Simulation summary

With DFT-r2SCAN, we obtain for SnTc2O6 in C2/m an average volume per atom of 11.0 Å³ per atom. With DFT-r2SCAN, we obtain for SrZn(CO3)2 in I-42d an average volume per atom of 12.4 Å³ per atom. Calculations on CaMn3O6 in R-3 with DFT-r2SCAN yield an average volume per atom of 10.7 Å³ per atom. When CaMn3O6 (P21/c) is measured, the volume is 10.85 Å³/atom (diffraction). With DFT-r2SCAN, we obtain for Cs2TlGaH6 in Fm-3m an average volume per atom of 17.0 Å³ per atom. Calculations on Re3O8 in P2/m (no spin) with DFT-PBE yield an average volume per atom of 13.1 Å³ per atom. With r2SCAN+rVV10, we obtain for NiSe6Cl2 in P-1 an average volume per atom of 25.1 Å³ per atom. Calculations on CsHg2AlF6 in P42/mmc with DFT-r2SCAN yield an average volume per atom of 17.0 Å³ per atom. Calculations on Cs2LiScBr6 in Fm-3m with r2SCAN+rVV10 yield an average volume per atom of 31.0 Å³ per atom. Calculations on Li2BeB2O5 in C2221 with DFT-r2SCAN yield an average volume per atom of 7.0 Å³ per atom. With r2SCAN+U, we obtain for K6Ni5Mn6O21(O2) in P1 an average volume per atom of 12.7 Å³ per atom. With DFT-r2SCAN, we obtain for TiWBe4B4 in Cmmm an average volume per atom of 8.2 Å³ per atom. With r2SCAN+rVV10, we obtain for Mn3V7O10 in P2/m an average volume per atom of 9.9 Å³ per atom. With rev-vdW-DF2, we obtain for K5Ag2Se2Cl3 in R-3m an average volume per atom of 29.1 Å³ per atom. Calculations on NbMoC2 in R-3m with DFT-PBE yield an average volume per atom of 10.8 Å³ per atom. With r2SCAN+U, we obtain for Li3V3O8 in R-3m an average volume per atom of 9.8 Å³ per atom. With DFT-r2SCAN, we obtain for BaPt2Ag3 in P6/mmm an average volume per atom of 21.1 Å³ per atom. Calculations on LuMoO4(IO3) in P-1 with r2SCAN+D4 yield an average volume per atom of 15.3 Å³ per atom. With DFT-r2SCAN, we obtain for K3SbS2F4 in C2 an average volume per atom of 21.4 Å³ per atom. Calculations on La(CN2)Br in P21/m with DFT-r2SCAN yield an average volume per atom of 17.0 Å³ per atom. Calculations on Rb2NaCeF6 in Fm-3m with r2SCAN+U yield an average volume per atom of 18.5 Å³ per atom. Calculations on ZnNi4O8 in C2/m with r2SCAN+U yield an average volume per atom of 10.3 Å³ per atom. With DFT-r2SCAN, we obtain for δ-Ni2Al3 an average volume per atom of 13.5 Å³ per atom. With r2SCAN+U, we obtain for Cs3CoO3(O2) in Ima2 an average volume per atom of 26.5 Å³ per atom. Calculations on YRh2Si2 in I4/mmm with DFT-r2SCAN yield an average volume per atom of 16.2 Å³ per atom. Calculations on LiMgMn2S4 in P1 with DFT-r2SCAN yield an average volume per atom of 21.0 Å³ per atom. Calculations on SiPH6Br in R3 with r2SCAN+D4 yield an average volume per atom of 16.9 Å³ per atom. With DFT-r2SCAN, we obtain for IrPt2B2 in P63/mmc an average volume per atom of 12.0 Å³ per atom. Calculations on Li5CuSe3 in I-4m2 with r2SCANh yield an average volume per atom of 17.2 Å³ per atom. Calculations on Cs3CrF5 in P4/mbm with r2SCAN+U yield an average volume per atom of 22.9 Å³ per atom. Calculations on YNi5Ge3 in Cmcm with DFT-r2SCAN yield an average volume per atom of 14.3 Å³ per atom. Calculations on Ti2Ga in P63/mmc with DFT-r2SCAN yield an average volume per atom of 16.1 Å³ per atom. Experiment gives it a volume of 16.15 Å³/atom (diffraction). With DFT-PBE, we obtain for CuH4TeO6 in C2 an average volume per atom of 11.4 Å³ per atom.